Calculated properties

Compound & Space group & Case & Theory & Remark & Result & lab value \\
\hline
epsilon-Ti$_2$N & P4$_2$/mnm & uniaxial strain ∥ [001]: -1.5% & PBEsol & - & volume 12 Å³/atom & unstrained Ti2N (P42/mnm): volume 12.37 Å³/atom (diffraction) \\
C$_{10}$H$_{14}$N$_4$O$_3$ & P$\bar{1}$ & 2 GPa & TASK & - & theoretical band gap 3.0 eV & - \\
Mn$_3$TaZr$_2$ & P4/mmm & - & optPBE-vdW & - & density of states within about 0.2 eV of the Fermi level 1.055 states/eV per atom; largest spin moment on one atom 0.001 μB & - \\
ScAl3N4 & R3m & -1.5% biaxial strain in the (11-20) plane & PBEsol & - & mean electron effective mass 0.92 m_e & - \\
NaBaTiBiO₆ & F-43m & - & PBEsol & - & mean electron effective mass 0.36 m_e & - \\
In$_2$CuCo$_2$ & I4/mmm & uniaxial strain ∥ [100]: +1.2% & r2SCAN & - & density of states within about 0.2 eV of the Fermi level 0.638 states/eV per atom; spin polarisation near the Fermi level -66.64 %; largest spin moment on one atom 1.768 μB & - \\
Mg1 Pb1 Sn2 Te4 & Imma & Imma configuration, 62% heteroatomic pairs & PET-OMAD-S (machine-learned potential) & - & bulk modulus 43 GPa & - \\
trigonal Se & P3121 & +4.5% uniaxial strain along [11-20], other dimensions held & MS2 & doubtful & hole mass (harmonic mean over directions) 0.443 m_e & unstrained Se (trigonal, P3121): hole mass 1.4 m_e (density-of-states) \\
Sb$_2$Al$_2$NAs$_3$ & P$\bar{4}$m2 & - & r2SCAN & - & formation energy 0.1 eV/atom & - \\
In$_4$Pt$_3$IrSr$_2$ & P$\bar{4}$m2 & 6 GPa & HSE06 & - & volume 22 Å³/atom & - \\
GaBr2I & C2/m & at 6 GPa & optB88-vdW & - & hole mass (harmonic mean over directions) 1.003 m_e & - \\
CaV2O6 & C2/m & - & PBEsol & - & lowest optical phonon at the zone centre (negative if imaginary) 142.8 cm⁻¹; mean electronic relative permittivity 5.298; long-wavelength refractive index (mean over directions) 2.302 & - \\
BaPdS2O & Cmcm & - & MACE-MPA-0 (machine-learned potential) & - & lowest optical phonon at the zone centre (negative if imaginary) -62.70 cm⁻¹ & - \\
Pd$_3$Mg & Pmmn & 12 GPa & LAK & - & density of states within about 0.2 eV of the Fermi level 0.560 states/eV per atom & - \\
Mg2La2Sb2N & I4/mmm & - & HSE06 & - & theoretical band gap 0.0 eV & - \\
C4Se6 & P21/c & - & MGGAC & - & hole mass (harmonic mean over directions) 1.363 m_e & - \\